{"compound": "Ti3Ru4Pt2Al3", "space_group": "P-3m1", "method": "r2SCAN meta-GGA", "remark": "doubtful: the average over energy may be far from the value at the Fermi level itself, and can even change the other way", "mean density of states in a window of roughly ±0.4 eV centred on EF [states/eV per atom]": 0.427}
{"compound": "V4Mo3Co2", "space_group": "P-3m1", "system": "under 8 GPa", "method": "PET-OMat-S (machine-learned potential)", "cell volume per atom [Å³ per atom]": 13}
{"compound": "CsKInBi", "space_group": "R3m", "system": "under 0.5 GPa", "method": "LAK", "computed lowest direct bandgap [eV]": 0.813}
{"compound": "TiRuAl2", "space_group": "F-43m", "system": "biaxially strained by +0.75% in the (111) plane", "method": "HSE06 hybrid DFT", "computed bandgap [eV]": 0.8}
{"compound": "CsV2S2O", "space_group": "P4/mmm", "method": "r2SCAN+SOC", "computed bandgap [eV]": 0.0}
{"compound": "rock-salt cadmium telluride", "system": "ε_[001] = +0.8%, uniaxial", "method": "DFT (PBEsol)", "cell volume per atom [Å³ per atom]": 27, "lab value": "unstrained CdTe (F-43m): volume 34.01 Å³/atom (diffraction)"}
{"compound": "C10H4Cl5NO2S", "space_group": "P-1", "system": "ε_[001] = -1%, uniaxial", "method": "r2SCAN+D3(BJ)", "cell volume per atom [Å³ per atom]": 15, "lab value": "unstrained C10H4Cl5NO2S (P-1): volume 15.86 Å³/atom (294 K, diffraction)"}
{"compound": "Sn2Ge3Se2Te3", "space_group": "C2/m", "method": "revTPSS", "remark": "doubtful: it includes the strain energy of another functional's geometry", "ΔEf [eV atom⁻¹]": -0.2}
{"compound": "PbSbSe2I", "space_group": "C2/m", "system": "under 3 GPa", "method": "HSE06 hybrid DFT", "longest I–neighbour distance in the first coordination sphere [Å]": 3.138, "dilatation ΔV/V [%]": -8.975}
{"compound": "Ag2POF5", "space_group": "Imm2", "system": "at the lattice parameters of Ag2AsOF5", "method": "HSE06 hybrid DFT", "mean nearest-neighbour distance [Å]": 1.761, "P-site bond length averaged over the 6 nearest neighbours [Å]": 1.646}
{"compound": "neodymium cuprate", "space_group": "I4/mmm", "method": "DFT (PBEsol)", "cell volume per atom [Å³ per atom]": 13, "lab value": "volume 13.45 Å³/atom (20 K, diffraction)"}
{"compound": "Cu3Fe2Co", "space_group": "Pm", "method": "DFT (PBEsol)", "cell volume per atom [Å³ per atom]": 11}